Simulation summary

We ran DFT-PBEsol on NbW2Mo2C5 [P3m1] (remark: without LO-TO splitting) and found that its ω_max(Γ) is 730 1/cm.
When Ag3PS4 [Pmn21] (+1% biaxial strain in the (100) plane) is calculated with DFT-r2SCAN (remark: without LO-TO splitting), the ω_max(Γ) is 529 1/cm.
We ran DFT-PBEsol on AgBiO2 [C2/m, No. 12] (remark: without LO-TO splitting) and found that its ω_max(Γ) is 579 1/cm.
We ran PET-OMAD-S+D3(BJ) (machine-learned potential) on In4Se3S [Cm, No. 8] (remark: without LO-TO splitting) and found that its ω_max(Γ) is 283 1/cm.
When La3In2Ga [P-3m1, No. 164] (+1.5% strain along [11-20], no Poisson relaxation) is calculated with PET-OMAD-S (machine-learned potential) (remark: without LO-TO splitting), the ω_max(Γ) is 128 1/cm.
We ran SevenNet-0 (machine-learned potential) on LiRuF6 [P312] (remark: without LO-TO splitting) and found that its ω_max(Γ) is 604 1/cm.
We ran r²SCAN+D3(BJ)-ATM on Ag2SnF6 [P-31m, No. 162] (fixed Na2SnF6 cell) (remark: without LO-TO splitting) and found that its ω_max(Γ) is 639 1/cm.
We ran DFT-HSE06 on RhNi2Ag3 [P4/mmm, No. 123] (remark: doubtful; without LO-TO splitting) and found that its ω_max(Γ) is 200 1/cm.
We ran DFT-PBEsol on RuGa2 [Fddd] (at 3 GPa) (remark: without LO-TO splitting) and found that its ω_max(Γ) is 301 1/cm.
We ran DFT-PBEsol on MoP [Fm-3m, No. 225] (remark: without LO-TO splitting) and found that its ω_max(Γ) is 247 1/cm. In experiments on MoP (P-6m2), the highest zone-centre phonon is 409 cm⁻¹ (single crystal, Raman at room temperature).
We ran GFN1-xTB (tight binding) on W3S5Te [Cm, No. 8] (remark: doubtful: it relaxed to a cell whose proportions differ from the given one's by over 8%; without LO-TO splitting) and found that its ω_max(Γ) is 430 1/cm.
We ran DFT-HSE06 on Ba2InPO6 [Fm-3m, No. 225] (ε_biax = +0.75% in the (001) plane) (remark: without LO-TO splitting) and found that its ω_max(Γ) is 761 1/cm.
We ran DFT (LDA) on NaCl-type GaTe (remark: without LO-TO splitting) and found that its ω_max(Γ) is 92 1/cm. Experiment gives GaTe (monoclinic, C2/m) a highest zone-centre phonon of 283.8 cm⁻¹ (angle-resolved polarized Raman).
When TaAlCu4 [F-43m, No. 216] is calculated with SevenNet-l3i5 (machine-learned potential) (remark: without LO-TO splitting), the ω_max(Γ) is 371 1/cm.
When SiO2 [P6322, No. 182] (+1.6% axial strain in the [0001] direction) is calculated with PET-OMAD-S (machine-learned potential) (remark: without LO-TO splitting), the ω_max(Γ) is 1208 1/cm. Experiment gives unstrained SiO2 (P42/mnm) a highest zone-centre phonon of 966.2 cm⁻¹ (Raman).
We ran PET-MAD-S 1.6 (machine-learned potential) on AuLiCuPSe4 [I-4, No. 82] (+1.5% axial strain in the [001] direction) (remark: without LO-TO splitting) and found that its ω_max(Γ) is 379 1/cm.